Simulation summary

| Formula | Space group | System | Method | Calculated largest energy gap near the Fermi level [eV] | Calculated HOMO-LUMO gap [eV] | measured |
|---|---|---|---|---|---|---|
| KLaS2 | R-3m | Y substituting for La, 1 in 7 | HISS | 3.869 | 3.869 | KLaS2 (R-3m): band gap = 3.82 eV (doped, band edge in photoluminescence excitation) |